Calculated properties

According to rVV10, AuBO2 [C2/c] has a theoretical smallest direct gap of 1.337 eV. At the HSE06 hybrid DFT level, trigonal CdBa2F6 [P-3m1, No. 164] shows a volume of 16 Å³/atom. According to DFT-LDA, Nd2Ir3Pt [R-3m] (remark: doubtful: it includes the strain energy of another functional's geometry) has an energy of mixing from NdPt2 and NdIr2 in the Fd-3m structure of 9.031 meV/atom. According to MACE-MPA-0+D3(BJ) (machine-learned potential), monoclinic Zn2HgCdS4 [Cm, No. 8] (ε_[010] = -0.75%, uniaxial) has a volume of 22 Å³/atom. At the LAK level, trigonal Sn2AgIn2 [P3m1, No. 156] (remark: doubtful: it includes the strain energy of another functional's geometry) shows a formation energy of 0.2 eV/atom. According to OFR2, Cu3Au-type SnNi3 ((001)-plane biaxial strain: +1.5%) has a theoretical band gap of 0.0 eV. Measurements on unstrained SnNi3 (P63/mmc) find a band gap of 0 eV (a metal, no gap). According to DFT (PBEsol), rhombohedral ZnSrC2O6 [R-3, No. 148] ((10-10)-plane biaxial strain: +0.75%) has a static dielectric constant of 12. At the HSE06 hybrid DFT level, tetragonal Rh2YGeAs [I4mm, No. 107] shows a bulk modulus of 153 GPa. At the DFT (PBEsol) level, rhombohedral LiLaO2 [R-3m, No. 166] (remark: without LO-TO splitting) shows a highest zone-center phonon frequency of 769 cm-1. At the HISS+SOC level, orthorhombic Pt2TaAg [Pmm2, No. 25] shows a density of states within about 0.2 eV of the Fermi level of 0.426 states/eV per atom and a mean Fermi velocity of 6.222 10⁵ m/s. According to WC, monoclinic ZrTl2Cl4I2 [C2/m, No. 12] has a mean electron effective mass of 1.66 m_e. At the r2SCAN meta-GGA level, orthorhombic InGaNAs [Pmn21, No. 31] shows a theoretical band gap of 0.0 eV. At the r2SCAN+D3(BJ)-ATM level, tetragonal Ag2Ba2SeTeF2 [P4mm, No. 99] shows a lowest optical phonon at the zone centre (negative if imaginary) of 42.39 cm⁻¹, a mean electronic relative permittivity of 5.404 and a long-wavelength refractive index (mean over directions) of 2.325. According to DFT (PBEsol), rhombohedral Mg2SeTe [R-3m, No. 166] (at 2 GPa) has a lowest optical phonon at the zone centre (negative if imaginary) of 87.34 cm⁻¹. At the r2SCAN0 level, rhombohedral In6NP4As [R3, No. 146] ((0001)-plane biaxial strain: -1%) shows a theoretical band gap of 1.4 eV. At the PET-OMAD-S (machine-learned potential) level, orthorhombic Ga5P2As2Sb [Imm2, No. 44] (remark: without LO-TO splitting) shows a highest zone-center phonon frequency of 355 cm-1. At the PBEsol+D3(BJ) level, monoclinic Zn3PBrI2 [Pm, No. 6] (remark: doubtful: it includes the strain energy of another functional's geometry) shows a formation energy of -0.6 eV/atom. At the HSE06 hybrid DFT level, monoclinic Sn3ZrTe7Se [Pm, No. 6] shows a theoretical band gap of 0.0 eV. At the MACE-MPA-0 (machine-learned potential) level, cubic NbPbO3 [Pm-3m, No. 221] shows a shear modulus (Hill average) of 46.56 GPa, a Young's modulus (Hill average) of 128.3 GPa, an elastic constant C11 of 269.1 GPa, an elastic constant C12 of 129.0 GPa, an elastic constant C44 of 35.23 GPa and a Poisson's ratio (Hill average) of 0.378. At the DFT (PBEsol) level, tetragonal Lu2YMgO [P4/mmm, No. 123] shows a bulk modulus of 79 GPa. According to r2SCAN meta-GGA, monoclinic Au2KCs3AsP [Pm, No. 6] ((001)-plane biaxial strain: -1%) has an energy relative to the unstrained cell of 0.392 meV/atom and a mean in-plane stress, positive in tension of -0.184 GPa. At the DFT (PBEsol) level, Mg3Y2Mn [P4/mmm] shows an elastic constant C13 of 42.29 GPa, an elastic constant C33 of 54.85 GPa, an elastic constant C44 of 44.80 GPa, a largest spin moment on one atom of 3.765 μB, a Poisson's ratio (Hill average) of 0.289 and a longitudinal speed of sound in a polycrystal of 4.556 km/s. According to DFT-LDA, trigonal Pd2ZrYSb2 [P-3m1, No. 164] has a volume of 20 Å³/atom. At the HSE06 hybrid DFT level, tetragonal AlLa3 [I4/mmm, No. 139] shows a density of states within about 0.2 eV of the Fermi level of 1.101 states/eV per atom and a mean Fermi velocity of 4.240 10⁵ m/s.